Computed values

formula, space group, case, functional, remark, result, measured
SrMg5As4, P-3m1, -, vdW-DF, -, volume 25 Å³ per atom, -
Cu2ZnSnS2Se2, C2, -, HISS, -, mean electron effective mass 0.16 electron masses, -
RbAlBr5Cl, P1, -, GGA-PBEsol, -, bulk modulus 5 GPa, -
CsPbBiCl6, P312, -, r²SCAN, -, mean electronic relative permittivity 2.885; long-wavelength refractive index (mean over directions) 1.699; birefringence (extraordinary less ordinary index) -0.163, -
YScF6, Fm-3m, -, HSE, -, formation energy -4.3 eV per atom, -
HgZn2Se3, C2, -, r2SCANh, -, theoretical smallest direct gap 1.852 eV, -
InHfZn, I4mm, -, GGA-PBEsol, -, resistivity at 300 K 22 μΩ cm, -
CdSb2PbO6, R3, -, BLYP, -, volume 18 Å³ per atom, -
AlAsO4, Fd-3m, -, AM05, -, volume 11 Å³ per atom, AlAsO4 (P3121): volume 13.66 Å³/atom (diffraction)
Sr3Ti2SnO9, P-3m1, "-3.6% [11-20] uniaxial strain, lateral dimensions fixed", evGW@r2SCAN, -, theoretical smallest direct gap 5.672 eV, -
ordered Cd0.75Zn0.25Se, R3m, lattice fixed to that of Cd3ZnS4, PBE0+SOC, -, theoretical smallest direct gap 2.369 eV, -
ordered Sc0.5Al0.5N, R3m, -, GGA-PBEsol, doubtful, hole mass (harmonic mean over directions) 2.240 m_e, -
MgAlIn2, I-4m2, (001)-plane biaxial strain: -3%, DFT-LDA, -, volume 21 Å³ per atom, -
Nb6MoZn, I4/mmm, -, r²SCAN, -, density 8.627 g/cm³; mean distance to the nearest neighbour 2.815 Å; lattice constant a 4.623 Å; lattice constant c 12.95 Å; mean distance from the Mo site to its 8 nearest neighbours 2.809 Å, -
KSbF6, Fm-3m, -, GGA-PBEsol, -, mean electronic relative permittivity 1.663; long-wavelength refractive index (mean over directions) 1.290; birefringence (extraordinary less ordinary index) 0.000, -
LuYTl2Te3S, Pm, -, PET-MAD-S 1.6 (machine-learned potential), -, shear modulus (Hill average) 20.53 GPa; Young's modulus (Hill average) 50.49 GPa; Poisson's ratio (Hill average) 0.230; longitudinal speed of sound in a polycrystal 2.898 km/s; transverse speed of sound in a polycrystal 1.717 km/s; elastic Debye temperature 177.6 K, -